Simulation summary

crystal & symmetry & system & experiment & method & average volume per atom [Å³/atom] \\
\hline
anticotunnite lithium oxide & - & under uniaxial strain of +1.6% in the [100] direction & unstrained Li2O (Fm-3m): volume = 8.23 Å³/atom (diffraction) & rigid-ion Morse (force field) & 7.8 \\
Cd$_3$S$_2$Se & Immm, no. 71 & - & - & LDA & 20.1 \\
intermetallic CrMoNi$_8$ & P4/m, no. 83 & - & - & MS-B86bl & 10.9 \\
Cs$_2$SnCl$_2$I$_2$ & I4/mmm, no. 139 & +1.6% equibiaxial strain in (100) & - & HISS+SOC & 44.2 \\
barium hexafluorostannate & Fm$\bar{3}$m, no. 225 & -0.8% equibiaxial strain in (001) & - & PET-MAD-S 1.6 (machine-learned potential) & 23.6 \\
intermetallic Ir$_4$PdAuZn$_6$ & I4/mmm, no. 139 & - & - & PET-MAD-S 1.6 (machine-learned potential) & 13.9 \\
TiIr2Al & I4/mmm & - & - & OFR2 & 14.1 \\
CaHN & Pnma, no. 62 & - & - & r2SCAN+D4 & 11.2 \\
InGa$_4$P$_2$As$_3$ & R3m, no. 160 & -2.4% equibiaxial strain in (0001) & - & MACE-MPA-0 (machine-learned potential) & 22.9 \\
CsNa$_2$SbSe$_4$ & I$\bar{4}$2m, no. 121 & - & - & PBEsol & 32.9 \\
silver scandium tin oxide AgScSnO$_4$ & I$\bar{4}$, no. 82 & - & - & SevenNet-0 (machine-learned potential) & 18.7 \\
silver indium antimonide Ag$_5$InSb & P4/mmm, no. 123 & - & - & PET-OMat-S (machine-learned potential) & 21.1 \\
intermetallic Pb$_7$Sn$_3$ & C2/m, no. 12 & - & - & r2SCAN & 30.1 \\
Ca4N2ClI & R-3m & - & - & PBEsol+D3(BJ) & 19.4 \\
TlMgScCl6 & P312 & - & - & r2SCAN & 28.8 \\
intermetallic Zr$_2$WV$_3$ & R$\bar{3}$m, no. 166 & - & - & rev-vdW-DF2 & 16.8 \\
In$_2$B$_2$NSb$_3$ & P3m1, no. 156 & - & - & HSEsol & 20.6 \\
hafnium niobium titanium nitride Hf$_2$NbTiN$_2$ & Amm2, no. 38 & - & - & PBEsol & 13.9 \\
hafnium niobium titanium carbide HfNbTi$_2$C$_4$ & Cmmm, no. 65 & - & - & optB88-vdW & 11.1 \\
intermetallic MnFe$_2$Ga$_3$ & Cmmm, no. 65 & - & - & PET-OMat-S (machine-learned potential) & 15.0 \\
intermetallic TiPt$_3$ & I4/mmm, no. 139 & - & TiPt3 (P-3m1): volume = 14.61 Å³/atom (diffraction) & revTPSS & 14.9 \\
barium silver gold telluride BaAgAuTe$_2$ & Cmme, no. 67 & - & - & PET-OMAD-S (machine-learned potential) & 28.8 \\
Tl$_2$AsF$_5$ & I4mm, no. 107 & - & - & HSE06 & 21.0 \\
calcium zirconate & R3c, no. 161 & - & CaZrO3 (Pm-3m): volume = 12.99 Å³/atom (diffraction) & rigid-ion Morse (force field) & 13.3 \\